Simulation summary

Task: estimate the r²SCAN result for rhombohedral Ba3 Ir2 O9 in R-3c, No. 167.
Answer: average volume per atom 14.6 A^3/atom

Task: estimate the r²SCAN+rVV10 result for rhombohedral As1 N3 Th3 in R-3, No. 148.
Answer: magnetic moment per atom 0.00 μB per atom

Q: What does r²SCAN give for orthorhombic Ni2 O4 Si1 in Pnma, No. 62?
A: The magnetic moment per atom is 0.00 μB per atom.

Task: estimate the vdW-DF-cx result for CsTlO2 in R-3m.
Answer: crystal density 8.48 g/cc and energy above the convex hull of competing phases 6 meV atom⁻¹

Q: What does r²SCAN+rVV10 give for Bi2Sn3Se6 in R-3m?
A: The enthalpy of formation is -0.44 eV per atom.

Task: estimate the r²SCAN result for orthorhombic Au3 Ga2 Sr2 in Cmcm, No. 63.
Answer: magnetic moment per atom 0.00 μB per atom

Q: What does r²SCAN give for monoclinic C2 Nb1 Ta2 in C2/c, No. 15?
A: The average volume per atom is 13.0 A^3/atom.

Task: estimate the r²SCAN result for triclinic Cr1 Mo12 Si23 in P1, No. 1.
Answer: calculated E_gap 0.00 eV

Q: What does r²SCAN, against HSE06's band edges give for the Co_{Si} defect in tetragonal ordered Mg0.5Cd0.5SiAs2 in I-4, No. 82?
A: The donor level below the CBM is 1.45 eV, the acceptor ionization energy is 0.69 eV, the depth ΔE of the deepest defect level from the closer of Ec and Ev is 0.92 eV, the defect-related photoluminescence (PL) peak energy is 0.86 eV and the classical capture barrier height in the configuration coordinate diagram is 1.75 eV.

Task: estimate the HSE06 result for orthorhombic Ba1 Ga1 Nd1 O4 in P2_12_12_1, No. 19 (remark: 4f levels left out).
Answer: calculated smallest valence-to-conduction band separation at the same k-point 5.53 eV and calculated band gap in the presence of spin-orbit coupling 5.49 eV

Task: estimate the band alignment in G0W0 (on r²SCAN's bands) result for the rhombohedral In1 S3 Si1(0001) surface in R-3, No. 148.
Answer: G₀W₀ ionization energy (IE) of the lowest-energy facet 7.16 eV and electron affinity χ of the lowest-energy surface from G_0W_0 4.65 eV

Q: What does r²SCAN give for TiAl in R-3m?
A: The calculated E_gap is 0.00 eV.
Measurements on TiAl (phase not stated) find a band gap of 0 eV (metallic, no gap).

Q: What does r²SCAN+rVV10 give for orthorhombic Sb2 Sc5 Te2 in Cmce, No. 64?
A: The B0 is 74 GPa.

Q: What does r²SCAN give for orthorhombic Cl1 Gd1 O3 Se1 in Pnma, No. 62?
A: The shear modulus is 19 GPa and the elastic modulus (E) is 50 GPa.

Task: estimate the r²SCAN+rVV10 result for Ca16Mg7FeBi16 in P1.
Answer: B0 34 GPa

Task: estimate the r²SCAN+U result for Y2Ru2O7 in Fd-3m.
Answer: average volume per atom 11.9 A^3/atom

Q: What does HSE06 with independent particles, at 1550 nm give for In1 P1 (wavelength: 1550)?
A: The refractive index n at 1550 nm from the HSE06 band structure (below the direct band gap) is 2.94 and the Δn at 1550 nm (HSE06 bands, for hν < direct Eg) is 0.000.

Q: What does r²SCAN+rVV10 give for the hexagonal Cu2 Pd3 Sr1(21-30) surface in P6/mmm, No. 191?
A: The work function φ is 3.70 eV.

Q: What does PET-MAD, on structures that it relaxed and DFT didn't give for the orthorhombic Cu1 Ge1 Hf1(010) surface in Pnma, No. 62 (remark: on (010), with the saddle 0.83 eV below the gas)?
A: The dissociative adsorption barrier of gas-phase CO (MLIP, on MLIP-relaxed structures) is 0.00 eV.

Q: What does r²SCAN give for the orthorhombic La5 Sb4 Te1(001) surface in Immm, No. 71?
A: The work function φ is 2.81 eV.

Task: estimate the HSEsol result for cubic Pb15 Sn1 Te16 in Im-3m, No. 229.
Answer: crystal density 8.23 g/cc and energy above the convex hull of competing phases 2 meV atom⁻¹

Task: estimate the r²SCAN result for the orthorhombic Ag5 Ca1 In1(011) surface in Pnma, No. 62.
Answer: surface formation energy 0.82 J/m²

Task: estimate the HSE06+D3 result for tetragonal Cu2 S4 Sn1 Zn1 in I-4, No. 82.
Answer: average volume per atom 19.4 A^3/atom
In experiments on it, the volume is 20.02 Å³/atom (293 K, diffraction).

Q: What does r²SCAN+U give for monoclinic Ca1 Ge12 Ni7 O32 in Cm, No. 8?
A: The B0 is 157 GPa.

Task: estimate the r²SCAN result for the orthorhombic As1 Ni2(131) surface in Cmc2_1, No. 36 (NSP calculation).
Answer: surface formation energy 1.19 J/m²

Q: What does LDA give for orthorhombic ordered Hf0.25Ti0.75N in Cmmm, No. 65?
A: The enthalpy of formation is -2.11 eV per atom.

Q: What does r²SCAN give for the V_{O}⁰ defect in orthorhombic Ag2 O3 in Fdd2, No. 43 (O-rich conditions)?
A: The ΔEf is 0.44 eV.

Q: What does the study of doping limits (r²SCAN, against HSE06's band edges) give for stannite CuZn2InS4 in I-42m?
A: The n-type doping limit below the conduction band minimum is 0.44 eV, the p-type Fermi level limit above Ev is 0.42 eV and the doping limit (lesser of n-type and p-type) is 0.42 eV.

Q: What does an optimally tuned hybrid (PBE-based, with a spin-orbit correction) give for YInO3 in P63cm?
A: The calculated Eg,dir − Eg,fund (OT hybrid functional) is 0.29 eV.

Task: estimate the GGA-PBEsol result for the orthorhombic Ag1 La1 Si2(061) surface in Cmcm, No. 63.
Answer: surface formation energy 1.13 J/m²

Task: estimate the r²SCAN result for the V_{Ta}⁰ defect in hexagonal Li1 O2 Ta1 in P6_3/mmc, No. 194.
Answer: ΔM_tot per vacancy 1 Bohr magnetons

Q: What does a learned potential, at 300 K with vibrations, on a structure that the potential relaxed and DFT didn't give for C40 VSi2?
A: The mean atomic volume at T = 300 K from a machine-learned force field with lattice vibrations is 12.75 A^3/atom.
In experiments on it, the volume is 12.82 Å³/atom (diffraction).